Simulation summary

HSE gives tetragonal Ba2Sr2Se3Te [I4/mmm, no. 139] (at 2 gigapascals) a lattice constant a of 6.509 Å, a lattice constant c of 12.87 Å, a density of 4.963 g/cm³, a mean distance to the nearest neighbour of 3.181 Å, a shortest distance from Ba to its first shell of neighbours of 3.216 Å and a longest distance from Ba to its first shell of neighbours of 3.254 Å. r²SCAN gives TiZn2Al5 [C2/m] (+2% biaxial strain in the (010) plane) a lattice constant a of 17.27 Å, a lattice constant b of 3.821 Å, a lattice constant c of 3.973 Å, a density of 3.996 g/cm³, a mean distance to the nearest neighbour of 2.669 Å and a shortest distance from Al to its first shell of neighbours of 2.593 Å. r²SCAN+rVV10 predicts that orthorhombic AlB5N3As3 [Amm2, no. 38] (remark: doubtful: two programs disagree under rev-vdW-DF2) has a lattice constant a of 6.814 Å. GGA-PBEsol gives full-Heusler Co2FeAl a lattice constant a of 5.642 Å, a density of 7.422 g/cm³ and a mean distance to the nearest neighbour of 2.443 Å. As measured, it has a = 5.73 Å (polycrystal, X-ray diffraction). r²SCAN gives V6MnCo [Cmmm] (P4/mmm order) a lattice constant a of 5.807 Å, a lattice constant b of 5.809 Å, a lattice constant c of 5.802 Å, a density of 7.119 g/cm³ and a mean distance to the nearest neighbour of 2.509 Å. HSE predicts that rhombohedral LiNi2IO6 [R3, no. 146] has a lattice constant a of 5.097 Å, a lattice constant c of 14.02 Å, a density of 5.485 g/cm³ and a mean distance to the nearest neighbour of 1.916 Å. GGA-PBEsol predicts that hexagonal Ba2PtNiSb2 [P-6m2, no. 187] has a lattice constant a of 4.465 Å, a lattice constant c of 9.761 Å, a density of 7.606 g/cm³ and a mean distance to the nearest neighbour of 2.898 Å. r²SCAN gives orthorhombic Zr2Cu3AgSi4 [C222, no. 21] a lattice constant a of 5.356 Å, a lattice constant b of 10.41 Å, a lattice constant c of 5.361 Å, a density of 6.593 g/cm³ and a mean distance to the nearest neighbour of 2.440 Å. HSE gives wurtzstannite copper zinc tin sulphide (biaxially strained by +1.2% in the (010) plane) a lattice constant a of 7.743 Å, a lattice constant b of 6.607 Å, a lattice constant c of 6.406 Å, a density of 4.453 g/cm³, a mean distance to the nearest neighbour of 2.349 Å and a shortest distance from Cu to its first shell of neighbours of 2.333 Å. In the lab, unstrained Cu2ZnSnS4 (kesterite, I-4) shows a density of 4.56 g/cm³. GGA-PBEsol predicts that tetragonal LaPtPdIn2 [P4/nmm, no. 129] (remark: doubtful) has a lattice constant a of 4.261 Å, a lattice constant c of 12.13 Å, a shortest distance from Pt to its first shell of neighbours of 2.664 Å and a longest distance from Pt to its first shell of neighbours of 2.798 Å. HSE gives monoclinic TaNbO5 [Cm, no. 8] a lattice constant a of 8.534 Å, a lattice constant b of 6.673 Å, a lattice constant c of 5.803 Å, a density of 4.705 g/cm³, a mean distance to the nearest neighbour of 1.855 Å and a β of the conventional cell of 130.9 °. GGA-PBEsol predicts that monoclinic Ti3Se4 [C2/m, no. 12] has a lattice constant a of 13.38 Å, a lattice constant b of 3.470 Å, a lattice constant c of 6.382 Å, a density of 5.818 g/cm³, a mean distance to the nearest neighbour of 2.537 Å and a β of the conventional cell of 117.7 °. r²SCAN gives monoclinic HfZr2Pd4As4 [Pm, no. 6] (uniaxially strained by +2.25% along [001]) a lattice constant a of 6.594 Å, a lattice constant b of 3.878 Å, a lattice constant c of 7.866 Å, a density of 8.968 g/cm³, a mean distance to the nearest neighbour of 2.583 Å and a shortest distance from Hf to its first shell of neighbours of 2.742 Å. GGA-PBEsol predicts that tetragonal NaMgSb [P4/nmm, no. 129] (uniaxially strained by -1% along [110]) has a lattice constant a of 4.598 Å, a lattice constant c of 7.636 Å, a density of 3.478 g/cm³, a mean distance to the nearest neighbour of 2.979 Å, a shortest distance from Na to its first shell of neighbours of 3.166 Å and a longest distance from Na to its first shell of neighbours of 3.936 Å. Experiment gives unstrained NaMgSb (P4/nmm) a = 4.653 Å. r²SCAN gives Sc3Ru2Pt [P4/mmm] a lattice constant a of 3.238 Å, a lattice constant c of 9.594 Å, a density of 8.784 g/cm³ and a mean distance to the nearest neighbour of 2.766 Å. r²SCAN gives Ca3PtPd8 [R-3m] a lattice constant a of 5.344 Å, a lattice constant c of 26.58 Å, a density of 8.840 g/cm³ and a mean distance to the nearest neighbour of 2.768 Å.